DFT results

trigonal Al₈P₄As₃Sb [P3m1, #156], under uniaxial strain of -0.75% in the [11-20] direction / r²SCANh / theoretical smallest direct gap 1.391 eV
rhombohedral AlSiS [R-3m, #166], under an applied pressure of 4 GPa / rev-vdW-DF2 / theoretical smallest direct gap 1.582 eV
8H-SiC [P63mc], -3% uniaxial strain along [1-100] / r²SCAN0 / theoretical smallest direct gap 4.740 eV [experiment: unstrained SiC (cubic, F-43m): smallest direct gap 6.0 eV (300 K)]
tetragonal lithium thiophosphate (Li₃PS₄) [I-42m, #121], same cell size and shape as Li₃PSe₄ / HSE06 / theoretical smallest direct gap 3.938 eV
rhombohedral ZrHgSe₂ [R-3m, #166] / HSE06 / theoretical smallest direct gap 0.840 eV
monoclinic Li₂CuGaF₆ [C2/m, #12] / PBEsol / theoretical smallest direct gap 2.536 eV
NaSc2BiO6 [R3], at 4 GPa / PBEsol / theoretical smallest direct gap 1.915 eV
rhombohedral NaRb₂TlI₆ [R-3, #148] / HSE06 / theoretical smallest direct gap 1.264 eV
InGa6As7 [I-4m2] / evGW@r²SCAN / theoretical smallest direct gap 1.271 eV
monoclinic Sn₂S₃Te [Pm, #6] / HSE06+D3(BJ) / theoretical smallest direct gap 0.668 eV
rhombohedral ScSI [R-3m, #166] / optB86b-vdW / theoretical smallest direct gap 1.706 eV
trigonal GaAl₂NP₂ [P3m1, #156], under biaxial strain of -0.5% in the (0001) plane / r²SCANh / theoretical smallest direct gap 0.981 eV
CuSn2GaO4 [C2/m], +2% uniaxial strain along [001] / HSE12s / theoretical smallest direct gap 2.518 eV / energy relative to the unstrained cell 2.863 meV/atom / uniaxial stress, positive in tension 3.199 GPa
rhombohedral CdAs₂PbO₆ [R3, #146], same cell size and shape as CdSb₂PbO₆ / HSE06 / theoretical smallest direct gap 2.233 eV
orthorhombic Cs₃TaS₂Se₂ [Fmm2, #42], under biaxial strain of -1% in the (001) plane / LDA / theoretical smallest direct gap 2.388 eV
chalcopyrite CuAlSe2 [I-42d], +1% biaxial strain in the (100) plane / PBEsol / theoretical smallest direct gap 0.902 eV [experiment: unstrained CuAlSe2 (chalcopyrite, I-42d): band gap 2.71 eV]
orthorhombic Al₂TaNbO₈ [Immm, #71] / PBEsol / theoretical smallest direct gap 1.568 eV
tetragonal KNaCdSe₂ [I-4m2, #119] / DD-r²SCANH+SOC / theoretical smallest direct gap 2.583 eV
monoclinic PbSnSSe [Cm, #8] / optB86b-vdW+U / theoretical smallest direct gap 0.642 eV
tetragonal Zn₂GeSiN₄ [I-4, #82], under biaxial strain of -2% in the (001) plane / r2SCAN / theoretical smallest direct gap 3.181 eV
Cu2ZnGeTe4 [I-4], -0.5% biaxial strain in the (001) plane / HSE06 / theoretical smallest direct gap 0.868 eV / energy relative to the unstrained cell 0.303 meV/atom / mean in-plane stress, positive in tension -0.351 GPa
orthorhombic ScGa₂AlN₄ [Cmmm, #65], under biaxial strain of +1% in the (010) plane / HSE06 / theoretical smallest direct gap 1.712 eV / energy relative to the unstrained cell 2.142 meV/atom / mean in-plane stress, positive in tension 3.565 GPa
rhombohedral Sn₃SSe₅ [R3, #146], applied [1-100]–[11-20] shear of +3.6% / rVV10 (remark: doubtful: the gap is so narrow that the bands may be crossed or inverted) / theoretical smallest direct gap 0.429 eV [experiment: unstrained Sn3SSe5 (alloy, P-3m1): optical gap 1.41 eV (300 K, piezoreflectance)]
trigonal Sn₃GeS₂Se₆ [P3m1, #156], under uniaxial strain of -2.4% in the [1-100] direction / HSE12 / theoretical smallest direct gap 1.231 eV
BaBiO2Br [I4mm] / GW (G0W0 from r²SCAN) / theoretical smallest direct gap 3.463 eV
AgSbS [C2/m], at 1.5 GPa / HSE06 (remark: doubtful: this method may have relaxed the cell to another structure than the given one) / theoretical smallest direct gap 0.767 eV
monoclinic ZnCd₃SSe₂Te [Cm, #8] / PBEsol / theoretical smallest direct gap 0.409 eV
Si2C3 [I-4m2], at 10 GPa / DD-r²SCANH / theoretical smallest direct gap 2.808 eV
monoclinic ScSbSe₃ [P2₁/m, #11], under uniaxial strain of +2% in the [100] direction / HSE06+D3(BJ) / theoretical smallest direct gap 1.270 eV / energy relative to the unstrained cell 2.265 meV/atom / uniaxial stress, positive in tension 1.451 GPa
rhombohedral Mg₄ZnO₅ [R-3m, #166], under biaxial strain of -0.8% in the (0001) plane / r²SCANh / theoretical smallest direct gap 5.229 eV
SnGeO2 [P4mm], -3% biaxial strain in the (001) plane / HSE12 / theoretical smallest direct gap 3.008 eV
orthorhombic MgHg₃S₃Te [Pmn2₁, #31], same cell size and shape as CdHg₃S₃Te / HSE06 / theoretical smallest direct gap 1.091 eV